NaCoPt₂O₆ (sodium cobalt platinum oxide) (P6₃/mcm, hexagonal) was studied in DFT-r2SCAN, where its volume equals 13.3 Å³/atom.
Zr3TiNi2 (Fmm2) was studied in DFT-PBE, where its shear modulus μ equals 25 GPa and its Young's modulus (Y) equals 69 GPa.
Hf₂Zr₃SnSb₃ (hafnium zirconium tin antimonide) (Cmcm, orthorhombic) was studied in DFT-r2SCAN, where its density equals 9.35 g/cc, its E_compound − E_competing phases equals 19 meV/atom, its E_coh equals 5.18 eV/atom and its total density of states (TDOS) at EF equals 0.57 per eV per atom.
Within DFT-PBE, Ba1 F3 H1 (Pna2₁, orthorhombic) is found to have a net magnetic moment μ of 0.00 μ_B/atom.
CNSeI (Pnma) was studied in r²SCAN+D4, where its density equals 3.64 g/cc and its E_compound − E_competing phases equals 490 meV/atom.
Within DFT-r2SCAN, Ag1 Cu1 Mn2 Pb1 Te4 (Fmm2, orthorhombic) is found to have an E_form of -0.31 eV/atom.
Within DFT-r2SCAN, the Re-Co-Os-Ir compound ReCoOs₂Ir₄ (P4/nmm, tetragonal) is found to have a maximum magnetic moment on an individual atom of 1.68 Bohr magnetons, a magnetization of 0.00 T, an unsigned degree of spin polarisation at EF of 0.0 % and an energy gain of the FM state over the most stable alternative spin configuration of -17 meV per magnetic atom.
TlSi2BTe6 (P1) was studied in DFT-HSE06, where its calculated Eg^dir equals 2.10 eV.
the Ti-Co-Ga-Al compound Ti₃Co₅Ga₂Al (P3m1, trigonal) was studied in DFT-PBE, where its density equals 6.98 g/cc, its E_coh equals 5.05 eV/atom and its total density of states (TDOS) at EF equals 0.07 per eV per atom.
Within DFT-r2SCAN, Ba2LuRuO6 (Fm-3m) is found to have a reaction energy for O₂ evolution of 5.41 eV per molecule and a weight fraction released as O₂ in the first step of 6.2 %.
Within DFT-r2SCAN, B2 H7 K1 (P2₁2₁2₁, orthorhombic) is found to have an E_form of -0.29 eV/atom.
Ti₃Cu₂As₄ (titanium copper arsenide) (P-3m1, trigonal) was studied in DFT-r2SCAN, where its volume equals 16.7 Å³/atom.
MgBe4SiP2 (R-3m) was studied in DFT-HSE06, where its calculated Eg^dir equals 1.56 eV.
Cu2MgO4 (Fd-3m) (pH: 7) was studied in a Pourbaix diagram (r²SCAN, with tabulated energies of ions and oxides), where its ΔG_pbx (pH 7, 1.23 V) equals 0.14 eV/atom, its atomic fraction lost to dissolution or gas evolution at pH 7 and 1.23 V (excluding O and H) equals 33 % and its V(O-containing solid products)/V(parent) at pH 7, E = 1.23 V equals 0.6.
Within r²SCAN+U+rVV10, Ac₂NiO₄ (actinium nickel oxide) (I4/mmm, tetragonal) is found to have a maximum magnetic moment on an individual atom of 1.61 Bohr magnetons, a magnetization of 0.00 T and an energy gain of the FM state over the most stable alternative spin configuration of -128 meV per magnetic atom.
lithium aluminum disulfide (I-42d, tetragonal) was studied in DFT-r2SCAN, where its density equals 2.06 g/cc.
SrCd2TeO6 (P-1) was studied in r²SCAN+rVV10, where its density equals 6.80 g/cc, its E_compound − E_competing phases equals 4 meV/atom and its E_coh equals 4.22 eV/atom.
Within r²SCAN+rVV10, Br1 O4 P1 Th1 (P2₁/c, monoclinic) is found to have an E_form of -3.03 eV/atom.
Ar2 F6 La1 Mo1 (Fm-3m, cubic) was studied in r²SCAN+U, where its E_form equals -2.85 eV/atom.
the Gd-Pd-Au-In compound GdPdAuIn (P4/nmm, tetragonal) was studied in DFT-r2SCAN, where its volume equals 20.5 Å³/atom.
Cs₆Rb₃GdTe₆ (cesium rubidium gadolinium telluride) (P1, triclinic) was studied in DFT-PBE, where its maximum magnetic moment on an individual atom equals 6.96 Bohr magnetons, its magnetization equals 0.08 T and its energy gain of the FM state over the most stable alternative spin configuration equals 0.0 meV per magnetic atom.
Within DFT-r2SCAN, BaPbSiO3(SeO3) (P1) is found to have a volume of 16.6 Å³/atom.
disilver monofluoride (I4/mmm, tetragonal) was studied in DFT-r2SCAN, where its net magnetic moment μ equals 0.00 μ_B/atom.
Experiment gives TiAu (Pm-3m) a volume of 17.23 Å³/atom (diffraction). the Ti-Au compound TiAu (P4/nmm, tetragonal) (spin polarisation off) was studied in DFT-r2SCAN, where its volume equals 16.9 Å³/atom.